Computed values

Ca<sub>3</sub>BN<sub>3</sub> (space group P4/mmm, #123)
functional: r²SCAN
ε(0): 15.7

LaSBr (space group Pbca)
functional: HSE06+D3
highest Γ-point phonon frequency without LO–TO splitting (HSE06): 324 cm-1
HSE06 Raman efficiency of the most intense line above 50 cm⁻¹: 265.9 10⁻⁹ per cm and steradian
integrated intensity of the strongest Raman mode normalized to the total spectral area, calculated with HSE06: 32 %
HSE06 Raman efficiency summed over all non-longitudinal modes above 50 cm⁻¹: 822.7 10⁻⁹ per cm and steradian
wavenumber of the most intense Raman band calculated with HSE06: 200 cm-1

FeBi<sub>2</sub>NaO<sub>6</sub> (space group R3, #146)
functional: r2SCAN+U
crystallographic density D<sub>x</sub>: 7.30 g cm⁻³
E<sub>compound</sub> − E<sub>competing</sub> phases: 27 meV per atom

2H-TaS<sub>2</sub> (space group P6<sub>3</sub>/mmc, #194)
functional: rev-vdW-DF2
cell volume per atom: 19.6 Å³ per atom
observed: volume 19.18 Å³/atom (diffraction)

Zr<sub>3</sub>SiO<sub>8</sub> (space group I-42m, #121)
functional: PBE0
ε(0): 20.8

Er<sub>5</sub>BS<sub>4</sub> (space group I4/m, #87)
functional: isotropic Eliashberg theory in r2SCAN
isotropic Migdal–Eliashberg critical temperature: 0.0 K

RuMo2Se4 (space group P-1), (101) surface
functional: r²SCAN
surface formation energy: 0.40 J/m2

BiLa<sub>2</sub>Te (space group R-3m, #166)
functional: r2SCAN+rVV10
optical transmission window width above the lowest-energy plasmon: 0.19 eV
width of the photon-energy range with indefinite permittivity: 0.00 eV
CIELAB chroma: 4
L*: 63
a* (CIE 1976 L*a*b*): -1
CIE b*: -4

alpha′-Ga<sub>2</sub>S<sub>3</sub> (space group Cc, #9)
functional: r2SCAN+rVV10
crystallographic density D<sub>x</sub>: 3.65 g cm⁻³
E<sub>compound</sub> − E<sub>competing</sub> phases: -36 meV per atom
cohesive energy: 3.87 eV atom⁻¹
observed: density 3.65 g/cm³ (298 K), cohesive energy 3.92 eV per atom (heats of formation)

Sn<sub>2</sub>Pd<sub>2</sub>Mg (space group P-3m1, #164), (0001) surface
functional: r²SCAN
electron work function: 4.70 eV

TiGe2O6 (space group P42/mnm)
functional: HSE06
net magnetization: 0.00 Bohr magnetons per atom

Ag2HgGeTeSe3 (space group P1), (101) surface
functional: r2SCAN+rVV10
surface formation energy: 0.34 J/m2